Simulation summary

HSE06 hybrid DFT predicts that TlInS2 (thallium indium sulfide) (I-4m2, no. 119) has a theoretical energy gap of 2.13 eV. In the lab, TlInS2 (layered, C2/c) shows a band gap of 2.28 eV (fundamental absorption edge).
r²SCAN+rVV10 gives CsCu3I4 (P2) a cell volume per atom of 34.8 A^3/atom.
derived from G0W0@HSE06 predicts that Li2Tl2SnTe4 (lithium thallium tin telluride) (Fmm2, no. 42) has a one-shot GW bandgap correction ΔE_g on top of HSE06 of 0.44 eV.
r2SCAN meta-GGA gives TaP2 (tantalum phosphide) (Cmc21, no. 36) a formation energy of -0.66 eV/atom.